First-principles data

| compound | space group | functional | result | lab value |
|---|---|---|---|---|
| monoclinic Ni2PdRuSi4 | Pm, no. 6 | DFT (PBEsol) | density of electronic states g(E) within roughly 0.2 eV on either side of the Fermi level 0.250 states/eV per atom | - |
| HfSnSSe3 | P3m1 | GW (G0W0 from PBEsol) | computed direct gap Eg,dir 1.786 eV | - |
| cubic GaNb3 | Pm-3m, no. 221 | DFT (r2SCAN) | mean atomic volume 17.1 Å³ per atom | GaNb3 (Pm-3n): volume = 17.21 Å³/atom (diffraction) |
| monoclinic AlIn3Cu4O8 | C2/m, no. 12 | MACE-MPA-0+D3(BJ) (machine-learned potential) | mean atomic volume 13.0 Å³ per atom | - |